Computed values

[r²SCAN] arsenopyrite FeAsS, pressurized to 1.5 GPa: volume = 14 Å³/atom [observed: FeAsS (P21/c) at ambient pressure: volume 14.62 Å³/atom (diffraction)]
[HSE] ZrTiPd (#63): volume = 18 Å³/atom
[PET-OMAD-S+D3(BJ) (machine-learned potential)] Li2Nb2Se3S (P3m1), +3% uniaxial strain along [11-20]: volume = 16 Å³/atom
[r2SCAN-L] Ti2FeIr2PdAl2 (#115): volume = 14 Å³/atom
[r²SCAN] LuRuZn2 (#139): volume = 16 Å³/atom
[LDA] cubic diamond (C), uniaxially strained by +1.2% along [111]: volume = 6 Å³/atom [observed: unstrained C (Fd-3m): volume 5.67 Å³/atom (293 K, diffraction)]
[r²SCAN] rock-salt InN (Fm-3m): volume = 13 Å³/atom [observed: InN (P63mc): volume 15.39 Å³/atom (diffraction)]
[GGA-PBEsol] AuGaS2 (#9): volume = 21 Å³/atom
[HSE] LiCuInGaTe4 (#82): volume = 30 Å³/atom
[SCAN+rVV10] Nb6CN5 (#162): volume = 11 Å³/atom
[optB88-vdW] TiIrSi (#189): volume = 15 Å³/atom
[MACE-MPA-0+D3(BJ) (machine-learned potential)] RbCaSbBr6 (#149): volume = 38 Å³/atom
[AM05] ilmenite-type MgGeO3 (#148): volume = 10 Å³/atom [observed: volume 9.67 Å³/atom (diffraction)]
[GGA-PBEsol] YCuO3 (#167): volume = 10 Å³/atom
[LDA] ordered In0.8Al0.2As0.4Sb0.6 (#44): volume = 30 Å³/atom
[LDA] ordered In0.5Al0.5Sb0.25As0.75 (#115), uniaxially strained by +1.5% along [001]: volume = 26 Å³/atom